Computed values

crystal, space group, system, theory, remark, result, lab value
Ga₂Mg₂BaN₄, No. 83, -, DFT-r2SCAN, -, calculated bandgap energy 2.16 eV, -
AuGeTe, No. 198, elements: metals, r2SCAN+rVV10, -, energy cost of the most favourable interchange of two atoms of different species 0.59 eV, -
Sc3Ge2, P4/mbm, interstitial Si, DFT-r2SCAN, -, relaxation volume of one Si interstitial 14.6 Å3; ΔM_tot of the cell on adding one Si atom 0.77 μ_B, -
SnBeAg₂Te₄, No. 121, pH: 7, "a Pourbaix diagram (r2SCAN+rVV10, with tabulated energies of ions and oxides)", -, "aqueous decomposition free energy ΔG_pbx at 0 V and pH 7 0.37 eV atom⁻¹; proportion of atoms other than O and H forming aqueous or gaseous species at 0 V and pH 7 0.00 %; volume of O-bearing solid corrosion products normalized to the volume of material consumed (pH 7, 0 V) 0.1", -
Zr₂PbO₂, No. 139, interstitial carbon atom (Cᵢ), DFT-r2SCAN, -, binding energy of an extra carbon atom to the host lattice -0.87 eV; relaxation volume of one C interstitial 12.3 Å3; ΔM_tot of the cell on adding one C atom 0.64 μ_B, -
GaIr2O6, P321, neutral O vacancy, DFT-r2SCAN, -, M_tot(with vacancy) − M_tot(pristine) 1.77 μ_B, -
silver orthosilicate, No. 86, start: HSE06, G0W0@HSE06, -, "minimum direct energy gap Eg from HSE06-based G₀W₀ 3.08 eV; smallest vertical gap relative to the band gap Eg, both from HSE06-based G₀W₀ 0.35 eV", -
gallium(III) sulfide, No. 166, -, r2SCAN+rVV10, -, volume per atom 18.9 A^3/atom, "Ga2S3 (Cc): volume 21.34 Å³/atom (294 K, diffraction)"
Mn2Fe5Al, R-3m, -, DFT-r2SCAN, -, max. atomic moment 3.22 μ_B; volume magnetization μ0M 2.26 T; magnitude of the spin polarization at the Fermi level 53 %; energy of the lowest non-ferromagnetic order relative to the ferromagnetic state 15 meV per magnetic atom, -
Pd₆ThNd, No. 123, -, DFT-r2SCAN, 4f moments left out, net spin moment 0.00 μ_B/atom, -
CuLaTeSe, No. 14, "neutral missing copper atom (v_Cu), Cu-rich", r2SCAN+rVV10, -, E_f 0.22 eV, -
Sr₂As₂S₅, No. 29, -, r2SCAN+rVV10, -, calculated bandgap energy 1.46 eV, -